Simulation summary

As measured, AgF2 (Pbca) has a volume of 13.59 Å³/atom (diffraction). We ran DFT (PBEsol) on the silver fluoride AgF$_2$ in I4/mcm and found that its volume per atom is 13.7 Å³/atom.